Simulation summary

| formula | space group | case | functional | remark | volume [A^3/atom] | experiment |
|---|---|---|---|---|---|---|
| AgAlCuNi | Pmmm, #47 | under biaxial strain of +2% in the (001) plane | DFT (PBEsol) | - | 13 | - |
| Co7CuNi2 | P3m1, #156 | uniaxially strained by -3.6% along [0001] | EAM (force field) | - | 11 | - |
| Mn3Si | Fm-3m | +0.5% biaxial strain in the (001) plane | DFT (PBEsol) | doubtful | 11 | unstrained Mn3Si (Fm-3m): volume = 11.67 Å³/atom (diffraction) |
| C23H11F5O2S2 | P-1, #2 | at 0.5 GPa | r2SCAN+D3(BJ) | - | 10 | C23H11F5O2S2 (P-1) at ambient pressure: volume = 11.21 Å³/atom (293 K, diffraction) |
| Ca2CoTeO6 | P21/c | spins alternating (001) planes | DFT (PBEsol) | - | 12 | - |
| GeSi4 | Imm2, #44 | - | r2SCAN meta-GGA | - | 21 | - |
| C2NbTa3 | C2/m, #12 | - | DFT (PBEsol) | - | 14 | - |
| AlB8InP6Sb4 | Pm, #6 | uniaxially strained by +1% along [010] | HSE06 hybrid DFT | - | 16 | - |
| C4GeSi4Sn | Cm, #8 | under biaxial strain of -3.6% in the (010) plane | PET-OMAD-S (machine-learned potential) | - | 12 | - |
| Al9NiRu2Ta4 | P4mm, #99 | under biaxial strain of -3% in the (001) plane | SevenNet-l3i5 (machine-learned potential) | - | 15 | - |
| InNaS2 | I-42d, #122 | - | r2SCAN meta-GGA | - | 26 | InNaS2 (R-3m): volume = 20.76 Å³/atom (diffraction) |
| Cd2CsNa2O4Rb | C2, #5 | under biaxial strain of +1.2% in the (001) plane | DFT (PBEsol) | - | 19 | - |